DFT results

Within PET-OMAD-S (machine-learned potential), TaSi2C3 [P3m1] (+1.5% uniaxial strain along [0001]) is found to have a mean atomic volume of 12 Å^3/atom.
ordered InSe0.5S0.5 [P-6m2] was studied in PBE+D3(BJ), where its mean atomic volume equals 28 Å^3/atom.
When Al (Fm-3m) is measured, the volume is 16.60 Å³/atom (diffraction). fcc aluminum was studied in DFT (PBEsol), where its mean atomic volume equals 16 Å^3/atom.
Within DFT-LDA, GaB5N3P3 [P3m1] (at 3 GPa) is found to have a mean atomic volume of 9 Å^3/atom.
Within GFN1-xTB (tight binding), ordered Sn0.25Si0.25Ge0.5 [R3m] is found to have a mean atomic volume of 25 Å^3/atom.
Within DFT (PBE), Fe5Co2Pt3 [P4/mmm] is found to have a mean atomic volume of 13 Å^3/atom.
Within PET-OMat-S (machine-learned potential), Ga2AlAs3 [P3m1] is found to have a mean atomic volume of 24 Å^3/atom.
In the lab, CsCl (Fm-3m) shows a volume of 43.24 Å³/atom (diffraction). B1 cesium chloride was studied in DFT (PBEsol), where its mean atomic volume equals 41 Å^3/atom.
Within GFN1-xTB (tight binding), InAl2PAs2 [Imm2] (-1.2% biaxial strain in the (010) plane) is found to have a mean atomic volume of 23 Å^3/atom.
Within MEAM (force field), Fe13Co3 [P4/mmm] is found to have a mean atomic volume of 12 Å^3/atom.
In experiments on unstrained SiC (24-layer polytype, R3m), the volume is 10.37 Å³/atom (diffraction). 24R-SiC [R3m] (-0.75% biaxial strain in the (0001) plane) was studied in DFT (PBEsol), where its mean atomic volume equals 10 Å^3/atom.
Within SevenNet-0 (machine-learned potential), HfZr3S8 [P-4m2] is found to have a mean atomic volume of 21 Å^3/atom.
Within PBE+U, Y4CoO7 (yttrium cobalt oxide) [P-1] is found to have a mean atomic volume of 13 Å^3/atom.
Within r2SCAN meta-GGA, Y2VAs2O2 [P-6m2] (at 2.5 GPa) (remark: doubtful) is found to have a mean atomic volume of 17 Å^3/atom.
PtNiSi2 (platinum nickel silicide) [Pmn21] (+1.5% uniaxial strain along [010]) was studied in DFT (PBEsol), where its mean atomic volume equals 14 Å^3/atom.
Within PBE+D3(BJ), WSeTe [P-6m2] (-1.5% biaxial strain in the (0001) plane) is found to have a mean atomic volume of 21 Å^3/atom.
Within EAM (force field), L12 NiAu3 (-1.5% uniaxial strain along [110]) is found to have a mean atomic volume of 16 Å^3/atom.
Within DFT (PBEsol), Zn3InAlO6 (zinc indium aluminum oxide) [R3m] is found to have a mean atomic volume of 12 Å^3/atom.
Experimentally, YNbO4 (C2/c) has a volume of 12.22 Å³/atom (diffraction). Within MACE-MPA-0 (machine-learned potential), yttrium niobate [I-4m2] is found to have a mean atomic volume of 15 Å^3/atom.
In experiments on unstrained NiS2 (Pa-3), the volume is 15.32 Å³/atom (295 K, diffraction). pyrite-type nickel disulfide (+2% biaxial strain in the (001) plane) was studied in DFT (PBEsol), where its mean atomic volume equals 14 Å^3/atom.
Within rigid-ion Morse (force field), ordered Ge0.5Si0.5O2 [C2] (at 6 GPa) is found to have a mean atomic volume of 14 Å^3/atom.
AlIn2GaN2As2 [P2] (-0.8% uniaxial strain along [010]) was studied in DFT (PBE), where its mean atomic volume equals 19 Å^3/atom.
Experimentally, InN (P63mc) has a volume of 15.39 Å³/atom (diffraction). Within PET-MAD-S 1.6 (machine-learned potential), rock-salt indium nitride [Fm-3m] is found to have a mean atomic volume of 13 Å^3/atom.
Within PET-OMat-S (machine-learned potential), SrBiSbO6 [P312] (at 10 GPa) is found to have a mean atomic volume of 14 Å^3/atom.
As measured, TaB2 (P6/mmm) at ambient pressure has a volume of 8.81 Å³/atom (diffraction). Within SCAN, AlB2-type TaB2 [P6/mmm] (at 2 GPa) is found to have a mean atomic volume of 9 Å^3/atom.
Within DFT (PBEsol), Pb2HfTiO6 (lead hafnium titanium oxide) [R3m] is found to have a mean atomic volume of 13 Å^3/atom.
HgZn5Se6 (mercury zinc selenide) [Pm] was studied in SevenNet-l3i5 (machine-learned potential), where its mean atomic volume equals 25 Å^3/atom.
In the lab, unstrained InTe (Fm-3m) shows a volume of 29.22 Å³/atom (diffraction). Within PET-OMat-S+D3(BJ) (machine-learned potential), InTe [P-6m2] (-0.75% biaxial strain in the (0001) plane) is found to have a mean atomic volume of 35 Å^3/atom.
Experimentally, GeO2 (P42/mnm) at ambient pressure has a volume of 9.22 Å³/atom (diffraction). Within PBE+D3, rutile germania (at 5 GPa) is found to have a mean atomic volume of 10 Å^3/atom.
Within DFT (PBEsol), aluminium sulfide [R-3c] (+3% biaxial strain in the (0001) plane) is found to have a mean atomic volume of 18 Å^3/atom.
Within DFT-LDA, ordered Cd0.5Zn0.5Se [R3m] is found to have a mean atomic volume of 25 Å^3/atom.
In experiments on Ru (P63/mmc), the volume is 13.57 Å³/atom (diffraction). Within DFT (PBEsol), hcp ruthenium is found to have a mean atomic volume of 13 Å^3/atom.